Simulation summary

When NbSe3 (niobium triselenide) in No. 11 is calculated with DFT-LDA, the lattice constant a is 9.874 Å, the lattice constant b is 3.431 Å, the lattice constant c is 15.258 Å and the cell angle β is 108.33 degrees. When cubic Laves phase NdPt2 is calculated with r2SCAN0, the lattice constant a is 7.715 Å. In the lab, it shows a = 7.694 Å (C15 Cu2Mg type). When Ti2AlC MAX phase is calculated with BLYP, the lattice constant a is 3.109 Å and the lattice constant c is 13.815 Å. In the lab, Ti2AlC (P63/mmc) shows a = 3.04, c = 13.6 Å (powder, XRD). We ran r2SCAN meta-GGA on InPS4 in I-4 and found that its lattice constant a is 5.772 Å and its lattice constant c is 9.016 Å. In experiments on it, a = 5.6, c = 9.02 Å (structure determination). We ran DFT (PBEsol) on CdI2-type stannic selenide and found that its lattice constant a is 3.819 Å and its lattice constant c is 6.149 Å. Experimentally, it has a = 3.811 Å (CdI2 type (C6)). When BiTeI (bismuth tellurium iodide) in No. 156 is calculated with r2SCAN meta-GGA, the lattice constant a is 4.397 Å and the lattice constant c is 7.270 Å. In experiments on it, a = 4.336, c = 6.84 Å. We ran vdW-DF3-opt2 on Pb3BiV3O12 in No. 9 and found that its lattice constant a is 10.780 Å, its lattice constant b is 15.239 Å, its lattice constant c is 9.332 Å and its cell angle β is 125.29 degrees. When double perovskite cesium sodium iron chloride is calculated with DFT-LDA, the lattice constant a is 10.017 Å. Measurements on it find a = 10.278 Å (30 K, neutron powder diffraction).